{"compound": "TiSiC2", "space_group": "P63mc", "system": "(11-20) surface, 8.0 Å film", "method": "HSE06", "theoretical minimum direct band gap [eV]": 1.687}
{"compound": "orthorhombic HfGeO4", "space_group": "Cmmm", "system": "(100) surface, slab thickness = 13.1 Å", "method": "HSE06@PBE", "theoretical minimum direct band gap [eV]": 2.654}
{"compound": "rhombohedral GeTe", "system": "(11-20) surface, slab thickness = 12.7 Å", "method": "r2SCAN", "theoretical minimum direct band gap [eV]": 0.861}
{"compound": "hexagonal MoSSe", "space_group": "P63mc", "method": "r2SCAN", "theoretical minimum direct band gap [eV]": 1.690}
{"compound": "PbBi2Te4", "space_group": "R3m", "system": "sheet, 1 layer", "method": "r2SCAN", "theoretical minimum direct band gap [eV]": 0.337}
{"compound": "orthorhombic tridymite (SiO2)", "space_group": "C2221", "system": "(110) surface, slab thickness = 4.4 Å", "method": "HSE06@PBE", "theoretical minimum direct band gap [eV]": 7.401, "experiment": "bulk SiO2 (P42/mnm): optical gap = 8.75 eV (single crystal, 290 K, optical absorption threshold)"}
{"compound": "orthorhombic BN", "space_group": "Fmm2", "system": "free-standing 2D crystal, N = 5 layers", "method": "rev-vdW-DF2", "theoretical minimum direct band gap [eV]": 4.008, "experiment": "BN (hexagonal (h-BN), P63/mmc): smallest direct gap = 6.4 eV (film, 300 K, photocurrent spectroscopy)"}
{"compound": "rhombohedral InAlSb2", "space_group": "R3m", "method": "PBEsol", "theoretical minimum direct band gap [eV]": 0.416}
{"compound": "wurtzite AlAs", "method": "PBEsol", "theoretical minimum direct band gap [eV]": 1.685, "experiment": "AlAs (cubic, F-43m): smallest direct gap = 2.95 eV"}
{"compound": "CdV2O6", "space_group": "C2/m", "method": "PBE+D2", "theoretical minimum direct band gap [eV]": 2.564}
{"compound": "cubic NaLiSe", "space_group": "F-43m", "method": "HSE06@PBE", "theoretical minimum direct band gap [eV]": 3.354}
{"compound": "cubic AlSb", "space_group": "F-43m", "method": "HSE06@PBE", "theoretical minimum direct band gap [eV]": 2.199, "experiment": "smallest direct gap = 2.15 eV"}
{"compound": "trigonal InGaPSb", "space_group": "P3m1", "system": "(11-20) surface, slab thickness = 8.5 Å", "method": "r2SCAN", "theoretical minimum direct band gap [eV]": 1.161}
{"compound": "rhombohedral HgZnS2", "space_group": "R3m", "system": "(11-20) surface, slab thickness = 4.0 Å", "method": "HSE06@PBE", "theoretical minimum direct band gap [eV]": 2.818}
{"compound": "Mg2CdZnO4", "space_group": "P3m1", "method": "HSE06@PBE", "theoretical minimum direct band gap [eV]": 2.129}
{"compound": "orthorhombic MgZnO2", "space_group": "Pmn21", "system": "(100) surface, slab thickness = 6.6 Å", "method": "PBE", "theoretical minimum direct band gap [eV]": 2.255, "experiment": "MgZnO2 (alloy, P63mc): band gap = 4.5 eV (film)"}
{"compound": "tetragonal Ga5AsSb4", "space_group": "I-4", "system": "(100) surface, slab thickness = 19.0 Å", "method": "PBEsol", "theoretical minimum direct band gap [eV]": 0.763, "experiment": "bulk GaAs0.2Sb0.8 (alloy, F-43m): band gap = 0.68 eV (polycrystal, 300 K, optical)"}
{"compound": "SnBiSbTe4", "space_group": "R3m", "system": "sheet, 1 layer", "method": "PW91", "theoretical minimum direct band gap [eV]": 0.879}
{"compound": "orthorhombic GaTeCl", "space_group": "Pnnm", "system": "free-standing 2D crystal, 1 layer thick", "method": "LDA", "theoretical minimum direct band gap [eV]": 2.494}
{"compound": "tetragonal Ti2CO2", "space_group": "I-4m2", "method": "PBE", "theoretical minimum direct band gap [eV]": 0.913}
{"compound": "rhombohedral In3Ga2P2As3", "space_group": "R3m", "system": "(11-20) surface, slab thickness = 4.1 Å", "method": "LDA", "theoretical minimum direct band gap [eV]": 1.911}
{"compound": "trigonal InGaAlP3", "space_group": "P3m1", "system": "(11-20) surface, slab thickness = 6.0 Å", "method": "PBE", "theoretical minimum direct band gap [eV]": 0.767}
{"compound": "β-Zn2V2O7", "system": "(110) surface, slab thickness = 15.1 Å", "method": "HSE06", "theoretical minimum direct band gap [eV]": 3.801}
{"compound": "rutile TiO2", "space_group": "P42/mnm", "system": "(001) surface, 4.4 Å film", "method": "HSE06", "theoretical minimum direct band gap [eV]": 3.014, "experiment": "bulk TiO2 (rutile, P42/mnm): smallest direct gap = 3.2 eV"}
{"compound": "ilmenite MgSnO3", "system": "(0001) surface, slab thickness = 9.4 Å", "method": "HSE06@PBE", "theoretical minimum direct band gap [eV]": 4.810}
{"compound": "rhombohedral TlBiS2", "space_group": "R-3m", "system": "(11-20) surface, slab thickness = 8.3 Å", "method": "HSE06@PBE", "theoretical minimum direct band gap [eV]": 2.257, "experiment": "bulk TlBiS2 (R-3m): band gap = 0.4 eV"}
{"compound": "rhombohedral Al4C3", "system": "(11-20) surface, slab thickness = 8.3 Å", "method": "B3LYP", "theoretical minimum direct band gap [eV]": 2.379}
{"compound": "monoclinic Sb2SSeTe", "space_group": "Pm", "system": "free-standing 2D crystal, N = 2 layers", "method": "HSE06@PBE", "theoretical minimum direct band gap [eV]": 0.761}
{"compound": "rhombohedral Sn2STe", "space_group": "R-3m", "system": "(11-20) surface, slab thickness = 8.5 Å", "method": "HSE06", "theoretical minimum direct band gap [eV]": 1.152}
{"compound": "Ga3AsSb2", "space_group": "P3m1", "system": "(11-20) surface, 6.4 Å film", "method": "revPBE", "theoretical minimum direct band gap [eV]": 0.591}
{"compound": "rhombohedral InGaSSe", "space_group": "R3m", "method": "HSE03", "theoretical minimum direct band gap [eV]": 1.131}
{"compound": "ilmenite-type ZnSnO3", "space_group": "R-3", "system": "(0001) surface, 4.7 Å film", "method": "PBE+D3", "theoretical minimum direct band gap [eV]": 2.778, "experiment": "bulk ZnSnO3 (R-3): optical gap = 3.7 eV (at an unstated temperature, by optical absorption)"}